Computed values

Calculations on MgBi2HfO6 (magnesium bismuth hafnium oxide) in R3 (+1.5% shear strain between [11-20] and [0001]) with DFT (r2SCAN) yield a calculated direct gap Eg,dir of 3.659 eV.
Calculations on SrZnB2O5 in C2 with DD-PBE0 yield a calculated direct gap Eg,dir of 7.798 eV.
With GW (G₀W₀@r2SCAN), we obtain for Ge2C3 in C2/m (on the lattice of Si2C3) a calculated direct gap Eg,dir of 1.406 eV.
Calculations on Sc4Se3STe2 in C2 (+2% biaxial strain in the (010) plane) with DFT (r2SCAN) yield a calculated direct gap Eg,dir of 1.268 eV.
With TPSSh, we obtain for SnTiS2Se2 in P3m1 a calculated direct gap Eg,dir of 0.745 eV.
With hybrid DFT (HSE06), we obtain for K4SSe in P4/mmm a calculated direct gap Eg,dir of 3.132 eV.
With DD-r2SCANH, we obtain for BaTiAs2O8 in P-3m1 a calculated direct gap Eg,dir of 5.697 eV.
With DFT (LDA), we obtain for FrCs2TaO4 (francium cesium tantalum oxide) in I-42m a calculated direct gap Eg,dir of 3.304 eV.
Calculations on 2H-SnS2 in P-3m1 (+2.4% uniaxial strain along [11-20]) with DD-RSH-CAM yield a calculated direct gap Eg,dir of 2.830 eV. In experiments on unstrained SnS2 (P-3m1), the smallest direct gap is 2.88 eV (optical measurement).
Calculations on stannite-type Cu2HgGeS4 (-2.25% uniaxial strain along [110], other dimensions held) with DFT (r2SCAN) yield a calculated direct gap Eg,dir of 0.398 eV. Experimentally, unstrained Cu2HgGeS4 (high-temperature orthorhombic, Pmn21) has a band gap of 1.6 eV.
Calculations on Ga2SeS in P3m1 with rev-vdW-DF2 yield a calculated direct gap Eg,dir of 0.890 eV.
Calculations on rhombohedral BaTiO3 (+0.8% biaxial strain in the (11-20) plane) with hybrid DFT (HSE06) yield a calculated direct gap Eg,dir of 4.447 eV. In the lab, unstrained BaTiO3 (P4mm) shows a smallest direct gap of 3.05 eV (298 K, optical absorption).